r2SCAN gives K1 Na1 Nb2 O6 (space group R3m) a lowest q = 0 optical phonon frequency ν_opt (minus sign if imaginary) of -40.80 cm⁻¹, an ε_∞ (isotropic average) of 4.829, a direction-averaged n(0) of 2.197 and a n_e − n_o of -0.094. Experiment gives K1 Na1 Nb2 O6 (alloy, Amm2) an electronic permittivity of 4.8 (99% dense, 295 K, oscillator fit to infrared reflectivity and THz spectra). Experiment gives Na0.5K0.5NbO3 (alloy, Amm2) a refractive index of 2.247 (film, at 670 nm, in the basal plane, 298 K, waveguide refractometry).
LDA predicts that Ag1 Al1 Sr2 (space group Fm-3m) has a volume per atom of 27.8 Å3/atom.
HSE12s predicts that rutile VO2 has a net magnetic moment μ of 0.33 Bohr magnetons per atom.
PBEsol predicts that Cd2 Ga1 Li1 Se4 (space group I-4) has a lowest q = 0 optical phonon frequency ν_opt (minus sign if imaginary) of 47.93 cm⁻¹.
MVS gives Ir2Al3 (space group P-3m1) a N(E) within ~0.2 eV of E_F of 0.491 states/eV per atom.
PBEsol gives Ag2CdGeSeTe3 (space group Cm) (-1% uniaxial strain along [100]) a volume per atom of 29.6 Å3/atom.
r2SCAN predicts that Ir2 Ni1 (space group P-3m1) (+1% [11-20] uniaxial strain) has a net magnetic moment μ of 0.19 Bohr magnetons per atom.
r2SCAN predicts that V5Pd (space group P4/mmm) has a lowest q = 0 optical phonon frequency ν_opt (minus sign if imaginary) of 66.54 cm⁻¹.
PBEsol predicts that Al1 Cd1 In1 Se1 Te3 (space group P1) (remark: doubtful) has a static k value of 12.0.
PBEsol predicts that RbAgPtF6 (space group P312) has a bulk elastic modulus of 22 GPa.
vdW-DF2 predicts that Sr8BaLaZn2 (space group I4/mmm) has a volume per atom of 46.1 Å3/atom.
PBEsol gives Rb1 S1 Tl1 (space group P3m1) (remark: without LO-TO splitting) an ω_max(Γ) of 209 cm⁻¹.
PBEsol gives A15 Zr3Sn a bulk elastic modulus of 112 GPa.
GFN1-xTB (tight binding) gives As4 Ga5 P1 (space group Imm2) a Θ_D (elastic) of 293.3 K.
GW (G0W0 from r2SCAN) gives As2 Ba1 Ge1 O8 (space group C2/m) (biaxially strained by -1% in the (001) plane) a computed minimum vertical band gap of 6.158 eV.
PBEsol gives Co1 V4 Zn1 (space group P4/mmm) a volume per atom of 12.5 Å3/atom.
r2SCAN predicts that La2CuSi3 (space group P-6m2) (remark: doubtful) has an electron-phonon coupling parameter of 0.476.
PBEsol predicts that Ba2Rh (space group P-3m1) (on the lattice of Ba2Au) has a N(E) within ~0.2 eV of E_F of 0.765 states/eV per atom, a mean carrier speed at the Fermi energy of 3.931 10⁵ m/s, a directionally averaged bare plasma frequency of 2.750 eV, a Drude plasma frequency for light polarized in the basal plane of 2.778 eV, an unscreened plasma frequency along c of 2.692 eV and a ⟨ρλ⟩ (orientational average) of 27.35 10⁻¹⁶ Ω m².
Stillinger-Weber (force field) predicts that Cd3Hg3Se2Te4 (space group Cm) (+1.2% uniaxial strain along [010]) (remark: without LO-TO splitting) has an ω_max(Γ) of 234 cm⁻¹.
PBEsol predicts that C3 Nb1 Ta5 (space group P3m1) has a bulk elastic modulus of 266 GPa.
PBEsol predicts that wurtzite CdTe (biaxially strained by +1.5% in the (11-20) plane) has a strain energy per atom of 2.968 meV per atom and an average in-plane stress (σ_xx + σ_yy)/2 (tensile > 0) of 0.940 GPa.
r2SCAN+D3(BJ)-ATM gives Ba2 Rh2 Zn1 (space group Immm) an E_f of -0.32 eV atom⁻¹.
PBEsol+DMFT gives Mn2InAl (space group P4/mmm) (on the lattice of Mn2InGa) a long-time d-shell moment in the paramagnet (maximum over sites) of 2.679 Bohr magnetons and a max. instantaneous d moment of 3.042 Bohr magnetons.
HSE06 predicts that Ga4 Ir1 La2 Pd1 (space group Amm2) has a volume per atom of 20.6 Å3/atom.
r2SCAN predicts that ZrTi2NbN4 (space group P4/mmm) has an E_f of -1.70 eV atom⁻¹.
DSH gives Mg1 S2 Zn1 (space group R3m) (cell parameters taken from MgZnSe2) a computed band gap E_g of 3.65 eV.
r2SCAN predicts that B2 C1 La1 Ni2 (space group I4/mmm) (remark: without LO-TO splitting) has an ω_max(Γ) of 1256 cm⁻¹.
PBEsol gives Rh2CuGe (space group Fm-3m) an E_f of -0.40 eV atom⁻¹.
HSE06 gives Er1 Na1 O2 (space group I41/amd) a largest single-site spin moment (m_max) of 2.977 Bohr magnetons.
HSE06 predicts that Ba2 Cu1 Ir1 (space group R3m) (biaxially strained by +1.5% in the (0001) plane) has a computed band gap E_g of 0.00 eV.
HSE06+D3(BJ) predicts that Bi1 In2 S2 Sb1 (space group Cm) (-3% [010] uniaxial strain) has a computed band gap E_g of 1.21 eV.
r2SCAN gives Mg4CdZnS6 (space group P2/m) (remark: without LO-TO splitting) an ω_max(Γ) of 380 cm⁻¹.